{"compound": "tetragonal CoLa2N2", "space_group": "I4/mmm, no. 139", "method": "DFT (r2SCAN)", "volume [A^3/atom]": 17.2}
{"compound": "tetragonal Al2CoFe", "space_group": "P4/mmm, no. 123", "method": "DFT (r2SCAN)", "volume [A^3/atom]": 11.7}
{"compound": "monoclinic AgCu3O4", "space_group": "P2/m, no. 10", "method": "DFT (r2SCAN)", "volume [A^3/atom]": 11.7}
{"compound": "orthorhombic O3PbZr", "space_group": "Amm2, no. 38", "expt.": "volume 14.36 Å³/atom (diffraction)", "method": "DFT (r2SCAN)", "volume [A^3/atom]": 14.7}